{"formula": "CaCo₂Sn₂", "sg": "I4/mmm, tetragonal", "xc": "HSE06 hybrid DFT", "N(E) within ~0.2 eV of EF [states/eV per atom]": 0.255}
{"formula": "SrCd₂YTe₄", "sg": "Imma, orthorhombic", "case": "62% unlike-species pairs, Imma ordering", "xc": "DFT (PBEsol)", "formation energy from the elements [eV atom⁻¹]": -0.9}
{"formula": "CaCuF6", "sg": "C2/m", "xc": "MS-PBEl", "total magnetic moment per atom [μB/atom]": 0.1}
{"formula": "Ba₂MnP₂O₈", "sg": "C2/m, monoclinic", "case": "+1.6% (001) biaxial strain", "experiment": "unstrained Ba2MnP2O8 (P21/c): volume 14.89 Å³/atom (diffraction)", "xc": "r2SCAN meta-GGA", "volume [Å³ per atom]": 17}
{"formula": "Hf₄Mo₃", "sg": "R3̄m, rhombohedral", "xc": "AM05", "N(E) within ~0.2 eV of EF [states/eV per atom]": 1.301}
{"formula": "LaZr2Si", "sg": "Cmcm", "xc": "MACE-MPA-0 (machine-learned potential)", "remark": "doubtful: the cell is unstable against strain in DFT", "bulk modulus [GPa]": 71}
{"formula": "ordered SnS₀.₅Se₁.₅", "sg": "C2/m, monoclinic", "case": "39% unlike-species pairs, C2/m ordering", "xc": "r²SCAN+D3(BJ)-ATM", "energy difference ΔE with respect to the Cm arrangement having 50% dissimilar-atom pairs [meV per atom]": -1.000}
{"formula": "Ag2Al2STe3", "sg": "Pc", "case": "P1 order with 42% unlike pairs", "xc": "DFT (PBEsol)", "formation energy from the elements [eV atom⁻¹]": -0.4}
{"formula": "CePd2Zn3", "sg": "P6/mmm", "xc": "MS-B86bl", "remark": "doubtful: it includes the strain energy of another functional's geometry", "formation energy from the elements [eV atom⁻¹]": -0.6}
{"formula": "BaAl4", "sg": "I4/mmm", "case": "-1.5% biaxial strain in the (001) plane", "experiment": "unstrained BaAl4 (I4/mmm): density 3.54 g/cm³ (X-ray density); unstrained BaAl4 (body-centred tetragonal, I4/mmm): a = 4.54, c = 11.16 Å", "xc": "r2SCAN meta-GGA", "lattice parameter along the a axis [Å]": 4.491, "unit-cell parameter c [Å]": 11.43, "mass per unit volume [g cm⁻³]": 3.533, "average nearest-neighbor distance ⟨dNN⟩ [Å]": 2.851, "shortest Ba–X distance (X in the first shell) [Å]": 3.454, "maximum first-shell bond length around barium [Å]": 3.634}
{"formula": "BaCaSc₄O₈", "sg": "F4̄3m, cubic", "xc": "rigid-ion Morse (force field)", "longitudinal sound speed in the polycrystalline material [km/s]": 6.462, "polycrystalline transverse sound velocity [km/s]": 2.636, "Debye temperature from elastic constants [K]": 365.3}
{"formula": "Mg₂CdSn₃O₆", "sg": "Cm, monoclinic", "case": "+6.75% shear deformation between [100] and [010]", "xc": "MGGAC", "directionally averaged hole effective mass (harmonic mean) [m0]": 0.951}
{"formula": "TiZr₂Ru₄Ge₂Si₂", "sg": "Immm, orthorhombic", "xc": "PET-OMAD-S (machine-learned potential)", "formation energy from the elements [eV atom⁻¹]": -0.7}
{"formula": "Ni₈AgSn₃", "sg": "P6̄m2, hexagonal", "xc": "r2SCAN meta-GGA", "calculated band gap Eg [eV]": 0.0}
{"formula": "Na3Ag3As2", "sg": "R-3m", "xc": "B1WC", "calculated direct gap Eg,dir [eV]": 1.292}
{"formula": "CrMoRu₆", "sg": "P6̄m2, hexagonal", "case": "under uniaxial strain of +2% in the [112̄0] direction", "xc": "MACE-MPA-0 (machine-learned potential)", "E_strained − E_unstrained [meV per atom]": 7.093, "applied uniaxial stress (σ > 0 for tension) [GPa]": 7.909}
{"formula": "Ca₂AgAuAs₂", "sg": "Amm2, orthorhombic", "xc": "DFT (PBEsol)", "energy relative to the ordered P6̄m2 structure [meV per atom]": 2.049}
{"formula": "GaCoF₆", "sg": "R3̄, rhombohedral", "xc": "r2SCAN meta-GGA", "maximum local spin moment [μ_B]": 3.218}
{"formula": "C₁₂H₈N₂O₄", "sg": "P1̄, triclinic", "case": "1 GPa", "xc": "DFT-LDA", "calculated band gap Eg [eV]": 2.0}
{"formula": "Cr₃Te₄", "sg": "R3̄, rhombohedral", "case": "same cell size and shape as Cr₃Se₄", "xc": "BEEF-vdW", "remark": "doubtful: the average over energy may be far from the value at the Fermi level itself, and can even change the other way", "N(E) within ~0.4 eV of EF [states/eV per atom]": 0.616}
{"formula": "Ba₃As₂S₈", "sg": "P3̄m1, trigonal", "case": "+1.5% (0001) biaxial strain", "xc": "BLYP", "calculated band gap Eg [eV]": 1.2}
{"formula": "Cd₂Hg₅S₇", "sg": "R3m, rhombohedral", "xc": "PET-OMat-S (machine-learned potential)", "bulk modulus [GPa]": 50}
{"formula": "V₃InN", "sg": "Cmcm, orthorhombic", "xc": "DFT-LDA", "calculated band gap Eg [eV]": 0.0}
{"formula": "Sn₄CSi₃", "sg": "Amm2, orthorhombic", "xc": "DFT (PBEsol)", "N(E) within ~0.2 eV of EF [states/eV per atom]": 0.111}